## GeI3 (R-3)
HSE06+D3 results
calculated band gap: 2.9 eV

## Cs2FeSe2 (Ibam, #72)
r²SCAN results
formation energy: -1.1 eV/atom

## FeB (P-6m2, #187), uniaxial strain ∥ [1-100]: -0.75%
r²SCAN results
volume: 8 Å³/atom
experiment: unstrained FeB (Pnma): volume = 8.23 Å³/atom (300 K, diffraction)

## Ba2ZrPdO6 (Fm-3m, #225)
GGA-PBEsol results
bulk modulus: 165 GPa

## Sc3GaAl2N6 (Cm, #8), uniaxial strain ∥ [001]: +1.6%
PET-MAD-S 1.6+D3(BJ) (machine-learned potential) results
volume: 12 Å³/atom

## SrLaAg2Si2 (Pmma, #51)
r²SCAN results
formation energy: -0.5 eV/atom

## Si2H2Cl4 (P2_1/c, #14)
rVV10 results
volume: 22 Å³/atom

## CrPt4Cu3 (I4/mmm)
BEEF-vdW results
remark: doubtful: it includes the strain energy of another functional's geometry
formation energy: -0.2 eV/atom

## Cs3NbO4 (Imm2, #44), biaxial ε∥ = +1.5%, (001) plane
mBJ results
electron effective mass: 0.65 m_e

## NiB2O4 (C2/c, #15), ferromagnetic alignment
GGA-PBEsol results
volume: 8 Å³/atom

## Ga4B3N7 (R3, #146)
MACE-MPA-0 (machine-learned potential) results
shear modulus (Hill average): 127.5 GPa
Young's modulus (Hill average): 319.7 GPa
elastic constant C11: 408.2 GPa
elastic constant C12: 130.1 GPa
elastic constant C13: 95.04 GPa
elastic constant C33: 492.9 GPa

## Fe (R-3m, #166)
GGA-PBEsol results
density of states within about 0.2 eV of the Fermi level: 1.296 states/eV per atom
mean Fermi velocity: 3.095 10⁵ m/s

## TiNi2Si6 (P-3m1), -1% biaxial strain in the (0001) plane
rev-vdW-DF2 results
density of states within about 0.2 eV of the Fermi level: 0.392 states/eV per atom

## ZrTe (I4_1md, #109)
r²SCAN results
remark: doubtful
lattice constant c: 13.27 Å

## β-TeO3
TPSSh results
calculated smallest direct gap: 2.494 eV

## ordered PtSi0.25Ge0.75 (Pmm2, #25), fixed Sn4SiGe3 cell
OFR2 results
density of states within about 0.2 eV of the Fermi level: 1.103 states/eV per atom